Calculated properties

HSE run on Ca2AgGa3Ge4 (P-4m2) finished: N(E) within ~0.4 eV of EF = 0.262 states/eV per atom
HSE run on YScO3 (yttrium orthoscandate) (#62), (0 0 1)-oriented surface, 10.8 Å slab finished: γ_surf = 1.46 J m-2
EAM (force field) run on Ti4WCo3 (#123) finished: c44 = 91.55 GPa, VRH Poisson's ratio = 0.346, longitudinal wave velocity of the polycrystalline aggregate = 5.274 km/s, S-wave velocity of the polycrystalline material = 2.560 km/s, elastic Debye temperature θD = 347.8 K
rev-vdW-DF2 run on Pt7Cu (#225), Sb substituting for Cu (SbCu), substituted fraction x = 1/4 (remark: doubtful) finished: N(E) within ~0.4 eV of EF = 1.109 states/eV per atom
GGA-PBEsol run on Pt5Pd3 (1 1 0) surface (#123), 7.8 Å slab finished: N(E) within ~0.2 eV of EF = 1.761 states/eV per atom
HSE run on PdAu, (100)-oriented slab, ~9 Å slab cut parallel to {0001} of the hexagonal parent structure, with Hg occupying the outermost Au sites (remark: doubtful: the cells may differ in a second way, such as a distortion that only some of them made, so their differences needn't come from the stated change) finished: N(E) within ~0.2 eV of EF = 0.294 states/eV per atom
GGA-PBEsol run on RhSn2 (1 0 1) surface (#140), 6.4 Å slab finished: γ_surf = 1.00 J m-2
HSE run on MgCu5 (#216) finished: N(E) within ~0.4 eV of EF = 0.274 states/eV per atom
r²SCAN run on FePt3 (P4/mmm), W substituting for Fe, 1 in 8 finished: substitution energy E_sub = -0.20 eV
PET-MAD-S 1.6 (machine-learned potential) run on Cd2Hg8SeS3Te6 (#6) finished: ΔHf = -0.26 eV/atom
GGA-PBEsol run on V2MoCr (1 1 0) surface (#225), 10.5 Å slab finished: γ_surf = 3.05 J m-2
rigid-ion Morse (force field) run on rock-salt ZnO (Fm-3m) finished: volume = 9.1 Å^3/atom [experiment: ZnO (P63mc): volume 11.90 Å³/atom (293 K, diffraction)]
GGA-PBEsol run on K2Pd3Te4 (Fmmm), (001) surface, 13.5 Å film finished: γ_surf = 0.09 J m-2
r²SCAN run on Cu2ZnI4 (#111), Hg substituting for Zn (HgZn), substituted fraction x = 1/4 finished: theoretical largest Eg near the Fermi energy = 1.223 eV, theoretical E_gap (HOMO-LUMO) = 1.223 eV [experiment: Cu2ZnI4 (I-42m): band gap 3.1 eV (film, optical absorption)]
vdW-DF-cx run on LaPt (Fm-3m), (110) surface, 4.2 Å film finished: work function = 3.37 eV
GGA-PBEsol run on Ni4Au3 (I4/mmm) finished: S-wave velocity of the polycrystalline material = 1.780 km/s, elastic Debye temperature θD = 253.0 K